First-principles data

r2SCAN+rVV10 gives CaCdOSe (space group P6$_3$mc) a volume of 20.7 Å³/atom.
PET-OMat-S (machine-learned potential) gives Cs$_2$SeCl$_4$Br$_2$ (space group I4/mmm) (-3% (001) biaxial strain) an energy relative to the unstrained structure of 3.460 meV per atom and a direction-averaged in-plane stress σ$_{ip}$ (positive for tension) of -0.574 GPa.
PET-OMat-S (machine-learned potential) gives IrSi$_2$ (space group Pnnm) an incompressibility of 168 GPa.
LDA gives MgCu$_2$SiSTe$_3$ (space group Cm) an E$_{form}$ of -0.36 eV per atom.
WC gives PtCd$_3$ (space group P4/mmm) (remark: doubtful) a Fermi-surface average of v$_F$ of 8.375 10⁵ m/s.
HSE06 gives Ru$_3$TiAl$_2$ (space group P$\bar{3}$m1) (remark: doubtful: it includes the strain energy of another functional's geometry) an E$_{form}$ of -0.95 eV per atom.
PET-MAD-S 1.6 (machine-learned potential) gives A15 Nb$_3$Au (-0.5% (110) biaxial strain) a volume of 17.8 Å³/atom. Experiment gives unstrained Nb3Au (Pm-3n) a volume of 17.73 Å³/atom (diffraction).
PBEsol predicts that Ga$_2$AlNP$_2$ (space group Imm2) (2 GPa) has a volume of 16.3 Å³/atom.